At the HSE level, orthorhombic Br3Cl3K2Os (space group Fmm2) shows a net magnetic moment μ of 0.22 μB/atom.

At the GGA-PBE level, rhombohedral GeHf2O8Zr (space group R3m) shows an orientationally averaged effective hole mass (harmonic average) of 1.007 m0.

At the HSE06@PBE level, HgZn3S4 (space group P3m1) (-1.5% biaxial strain in the (0001) plane) shows a computed energy gap of 1.71 eV.

At the GGA-PBEsol level, monoclinic Mn3O8Ru (space group Pm) ([100] axis strained uniaxially by +0.8%) (remark: not the ground state; doubtful) shows a density of states N(E) averaged over approximately EF ± 0.4 eV of 0.257 states/eV per atom, a spin polarisation in the vicinity of the Fermi level of 32.85 % and a largest on-site spin moment of 2.458 μB.

At the optB86b-vdW level, cubic Cd3P2 (space group Pn-3m) (remark: doubtful) shows a density of states N(E) averaged over approximately EF ± 0.2 eV of 0.096 states/eV per atom.

At the GGA-PBE level, monoclinic LiSbSe2 (space group Cm) shows a formation enthalpy of -0.63 eV atom⁻¹.

At the LDA level, trigonal Mo2NbS3Se3 (space group P3m1) (+0.75% isotropic strain within the (0001) plane) shows a computed energy gap of 0.00 eV.

At the LDA level, trigonal In2O3 (space group P-3m1) (remark: doubtful: it includes the strain energy of another functional's geometry) shows a total energy with respect to the Ia-3 structure of 145.2 meV/atom.

According to GGA-PBEsol, Mn3Ge (space group Pm-3m) has an atomic volume of 11.7 Å³ per atom.

According to HSE06@PBE, trigonal S3SeZr2 (space group P3m1) has a computed Eg (direct) of 2.110 eV.

At the GGA-PBE level, trigonal AsMnSbV (space group P3m1) (pressure: 2 GPa) shows a density of states N(E) averaged over approximately EF ± 0.2 eV of 0.749 states/eV per atom, an average electron speed at the Fermi level of 2.178 10⁵ m/s, a spin polarisation in the vicinity of the Fermi level of -14.64 % and a largest on-site spin moment of 2.689 μB.

According to r²SCAN, ZrSiSe (space group P4/nmm) has an atomic volume of 18.9 Å³ per atom. Measurements on ZrSiSe (P4/nmm) find a volume of 18.30 Å³/atom (diffraction).